Simulation summary

* AuPd in Pmma, orthorhombic: LDA cell volume per atom 15.5 Å³ per atom
* CaSrBa2C4O12 in Pm, monoclinic: PBEsol cell volume per atom 13.7 Å³ per atom
* Li4K2PSb in Pmm2, orthorhombic: optPBE-vdW cell volume per atom 24.8 Å³ per atom
* AlGa3PAs3 in R3m, rhombohedral, at 6 GPa: GFN1-xTB (tight binding) cell volume per atom 21.3 Å³ per atom
* TlInCd2F4Cl2 in I4mm: r²SCAN+rVV10 cell volume per atom 20.8 Å³ per atom
* NiRuHfSi2 in I-4m2, tetragonal: r2SCAN cell volume per atom 14.3 Å³ per atom
* ordered SnS0.5Se0.5 in I41/amd, tetragonal: BEEF-vdW cell volume per atom 27.3 Å³ per atom
* Zr2Se in P63/mmc, hexagonal: HSE06 cell volume per atom 21.6 Å³ per atom [observed: Zr2Se (Pnnm): volume 19.91 Å³/atom (diffraction)]